Simulation summary

compound & symmetry & system & observed & functional & remark & result \\
\hline
Ba2MgCl4I2 & I4/mmm & at 2 GPa & - & PET-MAD-S 1.6 (machine-learned potential) & - & volume 34.5 Å³/atom \\
orthorhombic MoReS$_3$Se & Pmm2, No. 25 & -0.8% uniaxial strain along [010] & - & rev-vdW-DF2 & - & volume 18.1 Å³/atom \\
Mo2ReS3Se3 & - & two-dimensional structure, biaxial in-plane strain ε = +0.75% & - & r²SCAN+rVV10 & doubtful: the average over energy may be far from the value at the Fermi level itself, and can even change the other way & density of states within about 0.2 eV of the Fermi level 0.401 states/eV per atom \\
Li4PbSe2I2 & P4/mmm & +1.2% uniaxial strain along [100] & - & DFT (PBE) & doubtful & mean electronic relative permittivity 5.679; long-wavelength refractive index (mean over directions) 2.383 \\
monoclinic CoNi$_2$Ru & C2/m, No. 12 & - & - & DFT-LDA & - & mean distance from the Ru site to its 12 nearest neighbours 2.485 Å \\
Cu2OSe & P3m1 & - & - & MACE-MPA-0 (machine-learned potential) & - & volume 15.2 Å³/atom \\
orthorhombic N$_3$Sc$_2$Y & Immm, No. 71 & - & - & DFT (PBE) & - & bulk modulus 181 GPa \\
In2GaAlN4 & Ama2 & - & - & DFT (PBE) & - & volume 13.5 Å³/atom \\
trigonal AlAsGaSb & P3m1, No. 156 & +2.4% uniaxial strain along [1-100] & - & DFT (PBE) & - & lattice constant a 4.301 Å; lattice constant c 6.943 Å; density 4.450 g/cm³; mean distance to the nearest neighbour 2.554 Å; shortest distance from As to its first shell of neighbours 2.498 Å; longest distance from As to its first shell of neighbours 2.606 Å \\
orthorhombic CHf$_4$N$_2$ & Cmme, No. 67 & - & - & DFT (r2SCAN) & - & density of states within about 0.4 eV of the Fermi level 0.454 states/eV per atom \\
monoclinic Hf$_2$O$_8$SiTi & Pm, No. 6 & - & - & PET-OMat-S (machine-learned potential) & - & volume 11.0 Å³/atom \\
ZrW4Ti3Si8 & Pm & - & - & DFT-LDA & - & density of states within about 0.4 eV of the Fermi level 0.623 states/eV per atom; largest spin moment on one atom 0.002 μB \\
rhombohedral AlGa$_5$Sb$_6$ & R3, No. 146 & - & - & DFT (r2SCAN) & - & calculated band gap 0.46 eV \\
trigonal SSeSn & P$\bar{3}$m1, No. 164 & +1.5% biaxial strain in the (0001) plane, other dimensions held & SSeSn (alloy, P-3m1): band gap 1.59 eV (nanostructure, diffuse reflectance) & WC & - & calculated band gap 0.61 eV \\
cubic LiMg & Pm$\bar{3}$m, No. 221 & on the lattice of MgAg & - & DFT-LDA & - & density of states within about 0.2 eV of the Fermi level 0.383 states/eV per atom; mean Fermi velocity 9.292 10⁵ m/s \\
SnSi4Ge5 & Cm & - & - & GLLB-SC & - & hole mass (harmonic mean over directions) 0.122 m_e \\
W3Mo5 & C2/m & - & - & PET-MAD-S 1.6 (machine-learned potential) & - & energy of formation 0.00 eV/atom \\
trigonal InN$_3$ScY & P3m1, No. 156 & - & - & hybrid DFT (HSE06) & - & calculated band gap 2.24 eV \\
Hf3Nb2Cr3N8 & Pm & +1.5% biaxial strain in the (100) plane & - & DFT (PBEsol) & - & volume 10.3 Å³/atom \\
tetragonal HfSe$_4$Zr & P4/mmm, No. 123 & - & - & CHGNet 0.3.0 (machine-learned potential) & - & volume 23.6 Å³/atom \\
tetragonal N$_5$Ti$_2$VW$_2$ & I4mm, No. 107 & on the lattice of Ti2Nb2VN5 & - & DFT (PBEsol) & - & mean distance to the nearest neighbour 2.089 Å; mean distance from the W site to its 6 nearest neighbours 2.147 Å \\
trigonal Al$_2$AsGaP$_2$ & P3m1, No. 156 & -3% biaxial strain in the (10-10) plane & - & GW (G₀W₀@PBE) & - & calculated smallest direct gap 2.072 eV \\
cubic AuCl$_6$Na$_2$Y & Fm$\bar{3}$m, No. 225 & - & - & optB88-vdW & - & hole mass (harmonic mean over directions) 0.789 m_e \\
Ni2Cu3Al3 & P4mm & at 15 GPa & - & DFT (PBEsol) & - & density of states within about 0.2 eV of the Fermi level 0.365 states/eV per atom \\